First-principles data

formula, symmetry, case, experiment, method, remark, result
InAlO3, R3m, "(11-20) surface, 4.9 Å film", -, HSE06@PBE, -, valence band maximum below the vacuum level 7.36 eV
HgCdBeSe3, "P3m1, no. 156", -, -, DFT (r2SCAN), -, lattice parameter along the a axis 4.087 Å; lattice parameter c 10.35 Å; volumetric mass density 6.204 g/cm³; average nearest-neighbor distance ⟨dNN⟩ 2.438 Å; shortest interatomic distance 2.189 Å
Al2NP, "R-3m, no. 166", -, -, DFT (PBE), -, density of states N(E) averaged over approximately EF ± 0.4 eV 0.203 states/eV per atom
Zr3HfO8, "P-42m, no. 111", "neutral V_Zr (site 2 of 2), 24-atom cell, from the pure elements", -, DFT (LDA), doubtful: it includes the strain energy of another functional's geometry, defect formation enthalpy ΔHf 17.59 eV
ZnBeO2, "P3m1, no. 156", "Cu_Be, 1 in 9", -, LDA+U, -, total spin magnetic moment of the cell 1 Bohr magnetons; maximum site-projected spin moment 0.661 Bohr magnetons
AlGaN2, "P3m1, no. 156", "(11-20) facet, 4.7 Å film", -, DFT (PBE), -, EA 3.80 eV
iridium monosilicide, "P213, no. 198", "(001) facet, 9.5 Å film", -, r2SCAN+rVV10, doubtful: it includes the strain energy of another functional's geometry, specific surface energy 1.73 J m-2
rock-salt CaTe, Fm-3m, "(001) surface, 15.7 Å film", -, DFT (r2SCAN), doubtful: it includes the strain energy of another functional's geometry, specific surface energy 0.34 J m-2
Zr3GeO8, "Cmmm, no. 65", "neutral V_Zr (site 1 of 2), 24-atom cell", -, DFT (r2SCAN), -, total spin magnetic moment of the cell 4 Bohr magnetons; maximum site-projected spin moment 0.928 Bohr magnetons
ZnCdSe2, "R3m, no. 160", "(11-20) facet, 8.1 Å film", -, PBE+D3(BJ), -, valence band maximum below the vacuum level 5.65 eV
Si5C2Ge3, I-4m2, "(100) surface, 3.6 Å film", -, DFT (PBE), -, valence band maximum below the vacuum level 4.44 eV
PtTi, -, "thin film exposing the (100) face, about 9 Å thick", -, DFT (PBEsol), -, work function 4.44 eV
PbSiGe2, R3m, "(11-20) surface, 6.3 Å film", -, DFT (LDA), -, work function 4.46 eV
Ga4ZnMgO8, "F-43m, no. 216", -, "Zn0.5Mg0.5Ga2O4 (alloy, spinel, Fd-3m): optical gap 4.75 eV (single crystal, 298 K, direct, from α² extrapolation, optical absorption)", HSE06@PBE, -, computed widest band gap in the vicinity of the Fermi level 4.294 eV; computed energy gap between occupied and unoccupied states 4.294 eV
AlGaO3, "R3c, no. 161", "(11-20) facet, 7.3 Å film", -, DFT (PBEsol), -, valence band maximum below the vacuum level 7.08 eV
TaCo2Al, P4/mmm, -, TaCo2Al (Fm-3m): saturation moment per atom 0.375 μB, DFT (PBE), -, magnetic moment 0.44 μ_B/atom
Si5Ge4Sn, "Imm2, no. 44", -, -, DFT (r2SCAN), -, lattice parameter along the a axis 3.985 Å; b 3.989 Å; lattice parameter c 28.25 Å
delafossite copper indium oxide, "R-3m, no. 166", "(11-20) facet, 10.1 Å film", -, PBE+D3(BJ)+U, doubtful: it includes the strain energy of another functional's geometry, specific surface energy 1.11 J m-2
TaNbN, P3m1, -, -, DFT (PBEsol), -, bulk modulus B0 270 GPa
NiFe, R-3m, -, "Fe0.5Ni0.5 (alloy, Fm-3m): ordered moment 2.6 μB (for Fe, neutron diffraction and magnetometry)", DFT (PBEsol), -, mean carrier speed at the Fermi energy 3.617 10⁵ m/s; spin polarization near the Fermi level -51.02 %; maximum site-projected spin moment 2.460 Bohr magnetons
Ta2V2CN3, Fmm2, -, -, MACE-MPA-0 (machine-learned potential), -, E_f -0.75 eV atom⁻¹
GaIn3Te2Se2, "P3m1, no. 156", "neutral In_Te (next to 3 In), 32-atom cell, from the pure elements", -, PBE+D3, doubtful: it includes the strain energy of another functional's geometry, defect formation enthalpy ΔHf 1.62 eV
AlBN2, "P-4m2, no. 115", "neutral V_Al, under -1.2% of biaxial strain in the (001) plane, 64-atom cell, from the pure elements", -, DFT (LDA), -, defect formation enthalpy ΔHf 6.84 eV
Al3GaAs4, "Pm, no. 6", "Si_Ga, 1 in 4", -, DFT (PBE), -, lattice parameter along the a axis 6.655 Å; b 4.044 Å; lattice parameter c 7.006 Å; avg. dopant–NN distance (4 neighbors) 2.439 Å; ΔV_atom/V_atom -0.116 %